According to r2SCAN meta-GGA, hexagonal LaInO3 (P63/mmc, hexagonal) (under uniaxial strain of -1% in the [11-20] direction) has a static dielectric constant κ of 19. As measured, unstrained LaInO3 (orthorhombic perovskite, Pnma) has a static permittivity of 23.7 (single crystal). At the DFT-LDA level, Sn2As2Te5 (P-3m1) (+2% biaxial strain in the (0001) plane) (remark: doubtful: differences from other cells or methods may come from unequal k-meshes, smearings or other settings; without LO-TO splitting) shows a highest optical phonon frequency at Γ of 172 cm-1. At the r2SCAN meta-GGA level, ZrV2N (P4/nmm) shows a lowest zone-centre optic mode frequency (negative when imaginary) of 89.90 cm-1. According to r2SCAN meta-GGA, wolframite-type InVO4 (P2/c) (+3% biaxial strain in the (001) plane, other dimensions held) has a mean distance to the closest neighbouring atom of 1.847 Å, a min. In–1NN distance of 2.115 Å and a longest In–X distance (X = first-shell neighbor) of 2.430 Å. At the r2SCAN meta-GGA level, tetragonal MgHfZn (P4/nmm, tetragonal) shows a volume of 19 Å^3/atom. At the r2SCAN meta-GGA level, monoclinic SrOF (C2/m, monoclinic) (cell parameters taken from CaOF) shows a static dielectric constant κ of 5. At the r2SCAN meta-GGA level, triclinic CaZrPbO5 (P-1, triclinic) shows a longest Pb–X distance (X = first-shell neighbor) of 2.390 Å. At the r²SCAN+D3(BJ) level, trigonal Hg3Ga3Te2SeI3 (P31m, trigonal) shows a volume of 32 Å^3/atom.